DFT results

Q: What does PBEsol give for InAu5 (No. 123) (remark: without LO-TO splitting)?
A: The highest phonon wavenumber at q = 0 (without LO–TO splitting) is 147 cm^-1.

Q: What does MACE-MPA-0 (machine-learned potential) give for LiH3N3C3Se3Cl (No. 160) (remark: doubtful: it relaxed to a cell whose proportions differ from the given one's by over 8%; without LO-TO splitting)?
A: The highest phonon wavenumber at q = 0 (without LO–TO splitting) is 3363 cm^-1.

Task: estimate the r2SCAN result for H-type La2Si2O7 (-0.75% strain applied along the [010] axis) (remark: without LO-TO splitting).
Answer: highest phonon wavenumber at q = 0 (without LO–TO splitting) 1033 cm^-1

Task: estimate the HISS result for IrCuN4 (Cmmm) (remark: without LO-TO splitting).
Answer: highest phonon wavenumber at q = 0 (without LO–TO splitting) 850 cm^-1

Task: estimate the PBEsol result for antiperovskite SnBa3O (-3% strain applied along the [001] axis) (remark: without LO-TO splitting).
Answer: highest phonon wavenumber at q = 0 (without LO–TO splitting) 220 cm^-1

Q: What does PET-OMat-S (machine-learned potential) give for YbB12 (No. 225) (cell parameters taken from PuB12) (remark: without LO-TO splitting)?
A: The highest phonon wavenumber at q = 0 (without LO–TO splitting) is 1047 cm^-1.

Task: estimate the SevenNet-0 (machine-learned potential) result for Hg8SSe7 (No. 156) (remark: without LO-TO splitting).
Answer: highest phonon wavenumber at q = 0 (without LO–TO splitting) 220 cm^-1

Task: estimate the GFN1-xTB (tight binding) result for Pt3SnMoSe10 (No. 156) (remark: without LO-TO splitting).
Answer: highest phonon wavenumber at q = 0 (without LO–TO splitting) 236 cm^-1

Task: estimate the PBEsol result for BaCaSn2O6 (R32) (remark: without LO-TO splitting).
Answer: highest phonon wavenumber at q = 0 (without LO–TO splitting) 726 cm^-1

Q: What does PBEsol give for CaC2 (I4/mmm) (+4.5% biaxial strain in the (001) plane) (remark: without LO-TO splitting)?
A: The highest phonon wavenumber at q = 0 (without LO–TO splitting) is 1867 cm^-1.
In the lab, unstrained CaC2 (I4/mmm) shows a highest zone-centre phonon of 1860 cm⁻¹ (powder).

Task: estimate the MACE-MPA-0 (machine-learned potential) result for BaC4O4 (No. 141) (remark: without LO-TO splitting).
Answer: highest phonon wavenumber at q = 0 (without LO–TO splitting) 2093 cm^-1

Q: What does PET-OMat-S (machine-learned potential) give for Ni6IrFe (No. 123) (remark: without LO-TO splitting)?
A: The highest phonon wavenumber at q = 0 (without LO–TO splitting) is 258 cm^-1.

Q: What does MACE-MPA-0 (machine-learned potential) give for YLi2NaP2 (No. 164) (remark: without LO-TO splitting)?
A: The highest phonon wavenumber at q = 0 (without LO–TO splitting) is 441 cm^-1.

Task: estimate the PET-OMAD-S (machine-learned potential) result for Ru2As3P (No. 6) (remark: without LO-TO splitting).
Answer: highest phonon wavenumber at q = 0 (without LO–TO splitting) 400 cm^-1

Q: What does LDA give for CO2 (No. 60) (P = 2 GPa) (remark: without LO-TO splitting)?
A: The highest phonon wavenumber at q = 0 (without LO–TO splitting) is 2406 cm^-1.
When CO2 (alpha-CO2 (cubic), Pa-3) is measured, the highest zone-centre phonon is 2344 cm⁻¹ (film, 65 K, infrared transmission spectroscopy).

Task: estimate the PET-MAD-S 1.6 (machine-learned potential) result for SnGe14Si (R3m) (remark: without LO-TO splitting).
Answer: highest phonon wavenumber at q = 0 (without LO–TO splitting) 384 cm^-1

Q: What does PET-OMat-S (machine-learned potential) give for PtNiF6 (No. 149) (remark: without LO-TO splitting)?
A: The highest phonon wavenumber at q = 0 (without LO–TO splitting) is 578 cm^-1.

Task: estimate the PET-MAD-S 1.6 (machine-learned potential) result for In3Au2Sc2 (No. 12) (remark: without LO-TO splitting).
Answer: highest phonon wavenumber at q = 0 (without LO–TO splitting) 231 cm^-1

Task: estimate the HSE06 result for NiPt2Ir3 (No. 12) (remark: without LO-TO splitting).
Answer: highest phonon wavenumber at q = 0 (without LO–TO splitting) 243 cm^-1

Q: What does PET-OMat-S+D3(BJ) (machine-learned potential) give for C10H4F3NO2S (P21/c) (at 6 GPa) (remark: without LO-TO splitting)?
A: The highest phonon wavenumber at q = 0 (without LO–TO splitting) is 3284 cm^-1.

Q: What does PBEsol give for MnCo2Ga3 (P4/mmm) (remark: without LO-TO splitting)?
A: The highest phonon wavenumber at q = 0 (without LO–TO splitting) is 263 cm^-1.

Q: What does PBEsol give for Pt5Mo3 (No. 65) (remark: without LO-TO splitting)?
A: The highest phonon wavenumber at q = 0 (without LO–TO splitting) is 225 cm^-1.

Task: estimate the SevenNet-0 (machine-learned potential) result for CrZrTaC3 (Imm2) (remark: without LO-TO splitting).
Answer: highest phonon wavenumber at q = 0 (without LO–TO splitting) 628 cm^-1

Task: estimate the PET-OMAD-S (machine-learned potential) result for InCuAu2 (No. 59) (remark: without LO-TO splitting).
Answer: highest phonon wavenumber at q = 0 (without LO–TO splitting) 171 cm^-1

Task: estimate the rVV10 result for IrC4N2H4Br2 (No. 65) (remark: without LO-TO splitting).
Answer: highest phonon wavenumber at q = 0 (without LO–TO splitting) 3169 cm^-1

Q: What does PET-OMat-S (machine-learned potential) give for Mn3GeTe4 (I-42m) (remark: not the ground state; without LO-TO splitting)?
A: The highest phonon wavenumber at q = 0 (without LO–TO splitting) is 181 cm^-1.

Q: What does SevenNet-l3i5 (machine-learned potential) give for Zr4CrCN4 (I4mm) (remark: without LO-TO splitting)?
A: The highest phonon wavenumber at q = 0 (without LO–TO splitting) is 593 cm^-1.

Q: What does PET-OMat-S (machine-learned potential) give for Au4Sn3Sb (I4/mmm) (remark: without LO-TO splitting)?
A: The highest phonon wavenumber at q = 0 (without LO–TO splitting) is 112 cm^-1.

Q: What does GFN1-xTB (tight binding) give for SnPb5Te6 (No. 12) (remark: without LO-TO splitting)?
A: The highest phonon wavenumber at q = 0 (without LO–TO splitting) is 171 cm^-1.

Q: What does SevenNet-0+D3(BJ) (machine-learned potential) give for Ag2NaPCl6 (No. 146) (remark: without LO-TO splitting)?
A: The highest phonon wavenumber at q = 0 (without LO–TO splitting) is 446 cm^-1.

Task: estimate the PBEsol result for AlMn2CrB4 (No. 47) (remark: without LO-TO splitting).
Answer: highest phonon wavenumber at q = 0 (without LO–TO splitting) 951 cm^-1

Q: What does r2SCAN give for HfCu2Zn (P4/mmm) (remark: without LO-TO splitting)?
A: The highest phonon wavenumber at q = 0 (without LO–TO splitting) is 191 cm^-1.